elemental tin (Imma) by PET-MAD-S 1.6 (machine-learned potential) => volume per atom 27.5 Å3/atom; vs observed: Sn (I41/amd): volume 27.06 Å³/atom (298 K, diffraction)